## orthorhombic BeSiN$_2$
hybrid DFT (HSE06) results
average volume per atom: 8.3 Å³/atom
experiment: volume 8.36 Å³/atom (diffraction)

## NbCoGe (P6$_3$mc, no. 186)
DFT-PBEsol results
average volume per atom: 14.2 Å³/atom

## MgTiRhGa (F$\bar{4}$3m, no. 216)
DFT-PBEsol results
average volume per atom: 14.7 Å³/atom

## Y$_2$AgCu (P4/mmm, no. 123)
N12 results
average volume per atom: 22.1 Å³/atom

## ScAl$_3$N$_4$ (P3m1, no. 156), (0001)-plane biaxial strain: +1%
DFT (r2SCAN) results
average volume per atom: 11.5 Å³/atom

## 3R-ScCuO$_2$
DFT (LDA) results
average volume per atom: 12.1 Å³/atom
experiment: volume 12.75 Å³/atom (diffraction)

## AgNi$_2$AlO$_4$ (I$\bar{4}$2m, no. 121), (110)-plane biaxial strain: +2.4%
BEEF-vdW results
average volume per atom: 12.5 Å³/atom

## Zr3Rh6Fe2Co (C2/m)
DFT-PBEsol results
remark: not the ground state
average volume per atom: 14.4 Å³/atom

## BaTiS$_3$ (R$\bar{3}$c, no. 167)
MS1 results
average volume per atom: 22.7 Å³/atom
experiment: BaTiS3 (P63/mmc): volume 22.92 Å³/atom (diffraction)

## Sr2SnO4 (P21/m), at 4 GPa
AM05 results
average volume per atom: 16.5 Å³/atom

## Zn2SiGePAs3 (P1)
PET-OMat-S (machine-learned potential) results
average volume per atom: 22.1 Å³/atom

## SrRh2B2N (I4/mmm), at 10 GPa
hybrid DFT (HSE06) results
average volume per atom: 11.8 Å³/atom

## Ta$_2$NbW$_5$ (P$\bar{4}$m2, no. 115)
DFT (r2SCAN) results
average volume per atom: 16.5 Å³/atom

## HfMoSn$_2$S$_8$ (C2/m, no. 12), at 2 GPa
hybrid DFT (HSE06) results
average volume per atom: 22.1 Å³/atom

## Sr$_2$CaAg$_3$ (P4/mmm, no. 123)
SevenNet-0 (machine-learned potential) results
average volume per atom: 29.0 Å³/atom

## MgPtCuIn (F$\bar{4}$3m, no. 216)
PBEsol+SOC results
average volume per atom: 16.0 Å³/atom

## TaAl (I4$_1$/amd, no. 141)
mBEEF results
average volume per atom: 16.2 Å³/atom

## LaRu$_2$Ge$_2$ (I4/mmm, no. 139)
PET-OMAD-S (machine-learned potential) results
average volume per atom: 18.3 Å³/atom

## CsRbTl$_2$Hg$_2$S$_4$ (P2, no. 3)
r2SCAN+D4 results
average volume per atom: 33.9 Å³/atom

## HfZrN (Cmmm)
PET-OMAD-S (machine-learned potential) results
average volume per atom: 15.4 Å³/atom

## Na$_2$TlTaSe$_4$ (I$\bar{4}$2m, no. 121)
DFT (r2SCAN) results
average volume per atom: 28.0 Å³/atom

## Mg2Hg4Se5S (Cm)
PET-OMAD-S (machine-learned potential) results
average volume per atom: 27.2 Å³/atom

## Ba$_2$Rh (P6$_3$mc, no. 186)
r2SCAN+SOC results
average volume per atom: 43.3 Å³/atom

## RaAgSF (P4/nmm)
DFT-PBEsol results
average volume per atom: 21.4 Å³/atom